trigonal Al3NPAs (space group P3m1) by DFT (PBE) → density 3.090 g/cm³, mean distance to the nearest neighbour 2.173 Å, lattice constant a 3.686 Å, lattice constant c 9.170 Å, mean distance from the Al site to its first shell of neighbours 2.263 Å
orthorhombic Zr2HfPb3O9 (space group Cmmm) by DFT (r2SCAN) → density 8.728 g/cm³, mean distance to the nearest neighbour 2.195 Å, lattice constant a 5.863 Å, lattice constant b 17.68 Å, lattice constant c 4.134 Å, mean distance from the Zr site to its 6 nearest neighbours 2.081 Å
trigonal PbSiP2 (space group P3m1) by DFT (PBEsol) → density 4.729 g/cm³, mean distance to the nearest neighbour 2.350 Å, lattice constant a 3.722 Å, lattice constant c 8.699 Å, mean distance from the P site to its 8 nearest neighbours 3.163 Å
2H-gallium monoarsenide by DFT (PBEsol) → density 5.293 g/cm³, mean distance to the nearest neighbour 2.449 Å, lattice constant a 3.991 Å, lattice constant c 6.578 Å, mean distance from the As site to its 4 nearest neighbours 2.452 Å; vs measured: a = 3.989, c = 6.564 Å (powder); GaAs (F-43m): density 5.318 g/cm³ (298 K)